Calculated properties

Calculations on tetragonal Sn₂Mg₄Sr (P4₂/mnm) with DFT-r2SCAN yield a B0 of 42 GPa. Calculations on MnAlSiO5 (Pnma) with r2SCAN+U yield a B0 of 127 GPa. With DFT-r2SCAN, we obtain for Mg4CdS5 (R3m) a B0 of 60 GPa. With r2SCAN+rVV10, we obtain for rhombohedral manganese selenophosphate (R3̄) a B0 of 30 GPa. Measurements on it find a bulk modulus of 35 GPa (powder, high-pressure XRD equation of state).